Simulation summary

crystal; space group; observed; method; theoretical energy gap [eV]
ordered W0.5Mo0.5Se2; P-6m2, no. 187; W0.5Mo0.5Se2 (monolayer, P63/mmc): optical gap = 1.65 eV (monolayer, 12 K, photoluminescence); GW (G0W0@PBEsol); 1.2